Computed values

B2 Ni7 Tm3 (P6₃/mmc) by DFT-PBE → length of lattice vector a 5.022 Å, c-axis lattice parameter 14.23 Å [observed: a = 5.013 Å (298 K)]
Ge1 Ir2 Pt2 Si3 (Pm), [100] axis strained uniaxially by +2% by DFT-r2SCAN → length of lattice vector a 5.591 Å, b-axis length 3.565 Å, c-axis lattice parameter 6.076 Å, density 12.77 g/cm^3, average nearest-neighbor distance 2.415 Å, d_min(Ir–first shell) 2.389 Å
cubic sodium magnesium fluoride by DFT-PBEsol → length of lattice vector a 3.911 Å, density 2.895 g/cm^3, average nearest-neighbor distance 2.117 Å [observed: a = 3.955 Å (perovskite, high-temperature form, above 900 C); NaMgF3 (neighborite, Pnma): density = 3.06 g/cm³ (calculated from lattice constants, X-ray cell)]
Ca1 Ga2 (P6₃/mmc) by DFT-PBE → length of lattice vector a 4.520 Å, c-axis lattice parameter 7.379 Å, density 4.567 g/cm^3, average nearest-neighbor distance 2.799 Å, d_min(Ca–first shell) 3.021 Å, longest center-to-vertex distance in the Ca coordination polyhedron 3.690 Å [observed: a = 4.471, c = 7.392 Å (Guinier powder XRD)]